DFT results

Compound & Space group & System & measured & Functional & Remark & Result \\
\hline
ordered Mg$_{0.2}$Cd$_{0.8}$S$_{0.8}$Se$_{0.2}$ & R3m, rhombohedral & - & - & PET-OMat-S (machine-learned potential) & - & elastic stiffness constant C$_{44}$ 14.98 GPa; Poisson's ratio ν$_{H}$ in the Hill approximation 0.350; longitudinal wave velocity of the polycrystalline aggregate 4.151 km s⁻¹; transverse elastic wave velocity in the polycrystal 1.995 km s⁻¹; Debye temperature (elastic) 224.6 K \\
ordered Hf$_{0.75}$Zr$_{0.25}$Se$_{2}$ & - & two-dimensional structure, +1.5% uniaxial strain along the shortest lattice vector & - & PBE & - & ionization potential 5.6 eV \\
SiGe2C & P-4m2 & - & - & optB88-vdW & - & calculated electronic band gap 0.0 eV \\
cubic NSc & - & uniaxial strain ε = +1% along [001] & NSc (Fm-3m): highest zone-centre phonon 340.7 cm⁻¹ (film, spectroscopic ellipsometry) & PET-MAD-S 1.6 (machine-learned potential) & without LO-TO splitting & highest phonon wavenumber at q = 0 (without LO–TO splitting) 371 cm⁻¹ \\